{"formula": "BAl2N3", "sg": "Cc", "case": "-2% biaxial strain in the (100) plane", "xc": "PBE0-1/3", "calculated energy band gap [eV]": 5.6}
{"formula": "KCsSe", "sg": "P4/nmm", "xc": "HSE", "calculated energy band gap [eV]": 2.9}
{"formula": "Hf3TaRh2", "sg": "P4/mmm", "xc": "HSE", "calculated energy band gap [eV]": 0.0}
{"formula": "AgLa2Si", "sg": "Pmmm", "xc": "MS-B86bl", "calculated energy band gap [eV]": 0.0}
{"formula": "ordered TiS0.5Se0.5Te", "sg": "P3m1", "case": "-3.6% biaxial strain in the (0001) plane, other dimensions held", "xc": "HSE", "calculated energy band gap [eV]": 0.0}
{"formula": "Ag2CaGeS4", "sg": "I222", "xc": "GGA-PBEsol", "remark": "doubtful: the gap is so narrow that the bands may be crossed or inverted", "calculated energy band gap [eV]": 0.1}
{"formula": "ZnBeMgSe3", "sg": "P3m1", "case": "+3.6% shear strain between [1-100] and [0001]", "xc": "HISS", "calculated energy band gap [eV]": 3.6}
{"formula": "La4Sr3O9", "sg": "R3", "xc": "HSE", "calculated energy band gap [eV]": 4.6}
{"formula": "SrCsH2F", "sg": "P4/mmm", "xc": "HSE", "calculated energy band gap [eV]": 3.8}
{"formula": "Zn4PdY", "sg": "R3m", "xc": "GGA-PBEsol", "calculated energy band gap [eV]": 0.0}
{"formula": "CdZn2BeSe4", "sg": "P-42m", "xc": "HSE", "calculated energy band gap [eV]": 2.5}
{"formula": "PdSeO3", "sg": "P2_1/m", "observed": "PdSeO3 (P21/m): optical gap = 2.71 eV (nanostructure, 2 layers, UV-vis absorption)", "xc": "r2SCAN0", "calculated energy band gap [eV]": 3.9}
{"formula": "GdSc4", "sg": "I4/mmm", "xc": "HSE", "calculated energy band gap [eV]": 0.0}
{"formula": "CaN2Cl2", "sg": "C2/m", "case": "+0.8% biaxial strain in the (001) plane", "xc": "DD-r2SCANH", "calculated energy band gap [eV]": 10.1}
{"formula": "ordered Mg0.5Hg0.5SiSb2", "sg": "I-4", "xc": "GLLB-SC", "calculated energy band gap [eV]": 0.6}
{"formula": "Ti2NAs", "sg": "P6_3/mmc", "case": "on the lattice of Ti2NP", "xc": "HSE", "calculated energy band gap [eV]": 0.0}